tetragonal Y3Ru2Ni [P4/mmm, no. 123]
functional: PBEsol
bulk modulus: 113 GPa

Zn4SSeTe2 [Cm]
functional: r²SCAN
electron effective mass: 0.15 electron masses

monoclinic ZnCd2C3N6 [C2/m, no. 12]
functional: r²SCAN
highest zone-centre vibration of the computed cell: 2049 cm⁻¹
energy of mixing from CdCN2 and ZnCN2 in the R-3m structure: 8.292 meV/atom

cubic strontium difluoride
functional: r²SCAN
volume: 16.2 Å³ per atom
measured: volume 16.26 Å³/atom (diffraction)

tetragonal Ti3FeRh2 [P4/mmm, no. 123]
functional: r²SCAN
density of states within about 0.4 eV of the Fermi level: 0.812 states/eV per atom

tetragonal Ti2WIn [P4/mmm, no. 123]
functional: PBEsol
bulk modulus: 146 GPa

monoclinic Ba2ZnIn3 [Cm, no. 8]
functional: HSE06
density of states within about 0.2 eV of the Fermi level: 0.388 states/eV per atom

hexagonal InSbO2 [P6_3/mmc, no. 194]
functional: r²SCAN
density of states within about 0.2 eV of the Fermi level: 0.142 states/eV per atom